Calculated properties

Lu$_2$AgC (R$\bar{3}$m) by MACE-MPA-0 (machine-learned potential) → volume 19.5 Å³/atom
CdAlAsSe (R3m) by PBEsol+D3(BJ) → volume 24.4 Å³/atom
ruthenium (Fmm2) by GFN1-xTB (tight binding) → volume 14.3 Å³/atom; vs experimental value: Ru (P63/mmc): volume = 13.55 Å³/atom (diffraction)
CaMg$_3$La$_2$ (P4/mmm) by WC → volume 30.0 Å³/atom
BiCuO$_4$ (Cmmm), -0.5% biaxial strain in the (001) plane by r2SCAN meta-GGA → volume 11.6 Å³/atom
AgAsN$_2$ (I$\bar{4}$2d) by DFT (PBEsol) → volume 12.7 Å³/atom
Y$_2$NiP (Amm2) by DFT-LDA → volume 19.1 Å³/atom
wurtzite indium antimonide by PBE0 → volume 34.8 Å³/atom; vs experimental value: InSb (F-43m): volume = 33.85 Å³/atom (diffraction)